Q: What does rev-vdW-DF2 give for copper tin oxide (CuSnO2) (P4mm) (biaxially strained by -3.6% in the (001) plane)?
A: The density of states within about 0.2 eV of the Fermi level is 0.243 states/eV per atom, the mean Fermi velocity is 5.104 10⁵ m/s, the energy relative to the unstrained cell is 28.88 meV/atom and the mean in-plane stress, positive in tension is -8.478 GPa.

Q: What does r2SCAN+rVV10 give for tantalum tungsten silicide (TaW2Si6) (C222)?
A: The density of states within about 0.2 eV of the Fermi level is 0.238 states/eV per atom.

Task: estimate the AM05 result for lanthanum ruthenium aluminum oxide (La2RuAlO6) (P4/mmm) (pressurized to 12 GPa).
Answer: density of states within about 0.2 eV of the Fermi level 0.267 states/eV per atom

Task: estimate the PBE result for SrGaAl2Si (P-3m1) (+2% uniaxial strain along [1-100]).
Answer: density of states within about 0.2 eV of the Fermi level 0.320 states/eV per atom, energy relative to the unstrained cell 1.900 meV/atom and uniaxial stress, positive in tension 1.250 GPa

Q: What does AM05 give for BaNi2GeSn (I4mm) (+1% axial strain in the [110] direction)?
A: The density of states within about 0.2 eV of the Fermi level is 0.675 states/eV per atom.

Task: estimate the PBEsol result for CeS (cerium monosulfide) (Fm-3m) (at the lattice parameters of LaS) (remark: doubtful).
Answer: density of states within about 0.2 eV of the Fermi level 3.145 states/eV per atom and spin polarisation near the Fermi level 63.31 %

Task: estimate the PBE+U result for La2TiMnO6 (P4/mmm).
Answer: density of states within about 0.2 eV of the Fermi level 0.305 states/eV per atom, spin polarisation near the Fermi level -18.60 % and largest spin moment on one atom 4.071 μB

Q: What does vdW-DF-cx give for 3R-niobium disulphide?
A: The density of states within about 0.2 eV of the Fermi level is 0.874 states/eV per atom, the mean Fermi velocity is 2.490 10⁵ m/s, the Drude plasma energy (mean over directions) is 3.222 eV, the Drude plasma energy (in the basal plane) is 3.664 eV, the Drude plasma energy (along c) is 2.071 eV and the resistivity times mean free path, ρλ (mean over directions) is 14.29 10⁻¹⁶ Ω m².

Task: estimate the MS2 result for intermetallic ZrCuHg2 (F-43m).
Answer: density of states within about 0.2 eV of the Fermi level 0.399 states/eV per atom and mean Fermi velocity 5.908 10⁵ m/s

Task: estimate the PW91 result for NbHfCN (P3m1) (at the lattice parameters of HfZrCN).
Answer: density of states within about 0.2 eV of the Fermi level 0.177 states/eV per atom and mean Fermi velocity 4.349 10⁵ m/s

Q: What does PBEsol give for MgSiSb2 (R3m)?
A: The density of states within about 0.2 eV of the Fermi level is 0.357 states/eV per atom and the mean Fermi velocity is 3.669 10⁵ m/s.

Q: What does PBE give for intermetallic MoRu (P4/mmm)?
A: The density of states within about 0.2 eV of the Fermi level is 1.060 states/eV per atom and the mean Fermi velocity is 6.033 10⁵ m/s.

Q: What does PBEsol give for FePtNi2 (Pmma) (-1.2% uniaxial strain along [100])?
A: The density of states within about 0.2 eV of the Fermi level is 0.805 states/eV per atom, the spin polarisation near the Fermi level is -57.06 %, the largest spin moment on one atom is 2.952 μB, the energy relative to the unstrained cell is 1.625 meV/atom and the uniaxial stress, positive in tension is -3.697 GPa.

Task: estimate the r2SCAN+rVV10 result for rhombohedral bismuth (pressurized to 4.5 GPa) (remark: doubtful).
Answer: density of states within about 0.2 eV of the Fermi level 0.046 states/eV per atom

Task: estimate the r2SCAN result for GeSnCSe (R3m) (pressurized to 2 GPa).
Answer: density of states within about 0.2 eV of the Fermi level 0.365 states/eV per atom and mean Fermi velocity 7.843 10⁵ m/s

Task: estimate the LDA result for NiPS3 (nickel thiophosphate) (C2/m) (remark: not the ground state).
Answer: density of states within about 0.2 eV of the Fermi level 0.639 states/eV per atom and largest spin moment on one atom 0.000 μB
When it is measured, the ordered moment is 1.05 μB (for Ni, by neutron diffraction).

Q: What does PBE give for lead zinc telluride (PbZnTe2) (R-3m)?
A: The density of states within about 0.2 eV of the Fermi level is 0.197 states/eV per atom and the mean Fermi velocity is 6.102 10⁵ m/s.

Task: estimate the PBEsol result for chromium niobium nitride (CrNbN2) (R-3m) (pressurized to 15 GPa).
Answer: density of states within about 0.2 eV of the Fermi level 0.474 states/eV per atom, mean Fermi velocity 5.272 10⁵ m/s, spin polarisation near the Fermi level -5.98 % and largest spin moment on one atom 1.619 μB

Q: What does r2SCAN+rVV10 give for molybdenum tin nitride (MoSnN2) (R-3m) (pressurized to 7.5 GPa)?
A: The density of states within about 0.2 eV of the Fermi level is 0.589 states/eV per atom and the mean Fermi velocity is 4.253 10⁵ m/s.

Q: What does PBE give for tantalum copper sulfide (TaCuS2) (P6_3mc)?
A: The density of states within about 0.2 eV of the Fermi level is 0.041 states/eV per atom.

Q: What does PBE give for intermetallic WMo (Ama2) (+2.4% axial strain in the [010] direction)?
A: The density of states within about 0.2 eV of the Fermi level is 0.442 states/eV per atom, the energy relative to the unstrained cell is 7.100 meV/atom and the uniaxial stress, positive in tension is 5.963 GPa.

Task: estimate the LDA result for VPtTe4 (P2/m).
Answer: density of states within about 0.2 eV of the Fermi level 0.665 states/eV per atom, spin polarisation near the Fermi level 44.91 % and largest spin moment on one atom 1.433 μB

Task: estimate the PBEsol result for RuPb2TaO6 (Fm-3m).
Answer: density of states within about 0.2 eV of the Fermi level 0.337 states/eV per atom, spin polarisation near the Fermi level -73.67 % and largest spin moment on one atom 0.583 μB

Q: What does BLYP give for FeO (ferrous oxide) (Fm-3m) (initial structure: rock salt)?
A: The density of states within about 0.2 eV of the Fermi level is 0.650 states/eV per atom, the mean Fermi velocity is 3.077 10⁵ m/s, the spin polarisation near the Fermi level is -98.95 % and the largest spin moment on one atom is 3.600 μB.
As measured, it has an ordered moment of 4.03 μB (for Fe, for the composition Fe₀.₉₉O, at 8 K, by neutron diffraction, on a powder).

Q: What does PBE give for PtPdSi (P63/mmc) (on the lattice of PtNiSi)?
A: The density of states within about 0.2 eV of the Fermi level is 0.476 states/eV per atom.

Q: What does PBEsol give for alpha-molybdenum disilicide?
A: The density of states within about 0.2 eV of the Fermi level is 0.084 states/eV per atom.

Q: What does optB88-vdW give for intermetallic Au3Cd2 (C2/m)?
A: The density of states within about 0.2 eV of the Fermi level is 0.265 states/eV per atom.

Task: estimate the LDA result for MoSbBr (P-6m2) (pressurized to 2 GPa).
Answer: density of states within about 0.2 eV of the Fermi level 1.002 states/eV per atom

Q: What does r2SCAN give for titanium cobalt nickel silicide (Ti3Co2NiSi3) (Amm2) (biaxially strained by +1.5% in the (001) plane)?
A: The density of states within about 0.2 eV of the Fermi level is 0.651 states/eV per atom.

Q: What does LAK give for Cd2SbBr (P3m1) (at the lattice parameters of Cd2AsBr)?
A: The density of states within about 0.2 eV of the Fermi level is 0.157 states/eV per atom.

Task: estimate the PBE result for B27 titanium monosilicide.
Answer: density of states within about 0.2 eV of the Fermi level 0.287 states/eV per atom

Task: estimate the r2SCAN+rVV10 result for VOSe (Pmn2_1).
Answer: density of states within about 0.2 eV of the Fermi level 0.503 states/eV per atom, spin polarisation near the Fermi level 63.39 % and largest spin moment on one atom 1.555 μB